Simulation summary

K$_{4}$(CO$_{3}$)(O$_{2}$) (P-1) was studied in DFT-r2SCAN, where its cell volume per atom equals 18.1 Å³/atom. Within r2SCAN+U, CuNi$_{4}$O$_{5}$ (I4/m) is found to have a cell volume per atom of 9.3 Å³/atom. CH$_{3}$NCl$_{5}$ (P-3) was studied in r2SCAN+D4, where its cell volume per atom equals 19.1 Å³/atom. Lu$_{3}$NiO$_{6}$ (Cmc2$_{1}$) was studied in r2SCAN+U, where its cell volume per atom equals 12.4 Å³/atom. Within r2SCAN+D4, AuCl$_{3}$ (P2$_{1}$/c) is found to have a cell volume per atom of 26.5 Å³/atom. In the lab, it shows a volume of 26.81 Å³/atom (diffraction). Tl$_{2}$MgSe$_{2}$ (P-3m1) was studied in r2SCAN+rVV10, where its cell volume per atom equals 27.2 Å³/atom. Within r2SCAN+rVV10, Bi$_{2}$Ge$_{7}$Te$_{10}$ (R3m) is found to have a cell volume per atom of 28.5 Å³/atom. Within DFT-r2SCAN, ordered Hf$_{0.5}$Zr$_{0.5}$N (R-3m) is found to have a cell volume per atom of 11.8 Å³/atom. cubic ReO$_{3}$ was studied in DFT-r2SCAN, where its cell volume per atom equals 13.1 Å³/atom. Experimentally, it has a volume of 13.02 Å³/atom (diffraction). KNa$_{2}$Ag$_{2}$F$_{5}$ (R-3m) was studied in r2SCAN+U, where its cell volume per atom equals 14.2 Å³/atom. HfCu (Pm-3m) was studied in DFT-PBE, where its cell volume per atom equals 17.1 Å³/atom. Rb2LuYO4 (P-3m1) was studied in DFT-r2SCAN, where its cell volume per atom equals 16.6 Å³/atom.